Calculated properties

Q: What does DFT-r2SCAN give for ScHfNb2C4 (R3m)?
A: The mean atomic volume is 12 Å³/atom.

Task: estimate the DFT-r2SCAN result for NdCu9Sn4 (I4/mcm).
Answer: mean atomic volume 16 Å³/atom

Task: estimate the DFT-HSE06 result for Ag2BeSnS4 (I-4).
Answer: mean atomic volume 21 Å³/atom

Task: estimate the r²SCAN+rVV10 result for LiZnCl3 (Cmc21).
Answer: mean atomic volume 21 Å³/atom

Q: What does DFT-r2SCAN give for Rh4Pt5 (I4/mmm)?
A: The mean atomic volume is 15 Å³/atom.

Q: What does DFT-r2SCAN give for Tb3OsSi3 (C2/m)?
A: The mean atomic volume is 20 Å³/atom.

Task: estimate the r²SCAN+rVV10 result for Na3SnF7 (Imma).
Answer: mean atomic volume 17 Å³/atom

Task: estimate the DFT-r2SCAN result for D019 Ti3Ga (P63/mmc).
Answer: mean atomic volume 16 Å³/atom
Experiment gives it a volume of 16.54 Å³/atom (diffraction).

Task: estimate the DFT-r2SCAN result for La3Zn4Ga4 (Immm).
Answer: mean atomic volume 22 Å³/atom

Q: What does r²SCAN+rVV10 give for PtTe (P42/m)?
A: The mean atomic volume is 24 Å³/atom.
In experiments on PtTe (P63/mmc), the volume is 19.93 Å³/atom (diffraction).

Task: estimate the DFT-r2SCAN result for Hf6CN2 (P-31m) (non-spin-polarized).
Answer: mean atomic volume 16 Å³/atom

Q: What does DFT-r2SCAN give for HfMoAl (Cmcm)?
A: The mean atomic volume is 18 Å³/atom.

Q: What does DFT-r2SCAN give for Sr24NbV15O64 (R3m)?
A: The mean atomic volume is 14 Å³/atom.

Q: What does r²SCAN+rVV10 give for CaLa2SnN (P4/mmm)?
A: The mean atomic volume is 25 Å³/atom.

Task: estimate the r²SCAN+rVV10 result for ordered Mg0.25Hg0.75S (I-42m).
Answer: mean atomic volume 25 Å³/atom

Q: What does r²SCAN+rVV10 give for La2Ti3O9 (C2/m)?
A: The mean atomic volume is 12 Å³/atom.

Task: estimate the DFT-r2SCAN result for CuBe8Sn4Si3P16 (I-4).
Answer: mean atomic volume 18 Å³/atom

Task: estimate the DFT-HSE06 result for Ca4GdO(BO3)3 (GdCOB) (Cm).
Answer: mean atomic volume 13 Å³/atom
As measured, Ca4GdO(BO3)3 (Cm) has a volume of 12.49 Å³/atom (diffraction).

Q: What does DFT-r2SCAN give for LiSr2Ge2 (P4/mbm)?
A: The mean atomic volume is 29 Å³/atom.

Task: estimate the r²SCAN+rVV10 result for Li2PdO3 (C2/m).
Answer: mean atomic volume 9 Å³/atom

Q: What does r²SCAN+U give for LiMn3O(PO4)3 (P21/m)?
A: The mean atomic volume is 12 Å³/atom.

Q: What does r²SCAN+U give for GeVO4 (I41md)?
A: The mean atomic volume is 10 Å³/atom.

Task: estimate the r²SCAN+rVV10 result for TaGa (P4/mmm).
Answer: mean atomic volume 16 Å³/atom

Q: What does DFT-r2SCAN give for Ti8Si (I4/mmm)?
A: The mean atomic volume is 16 Å³/atom.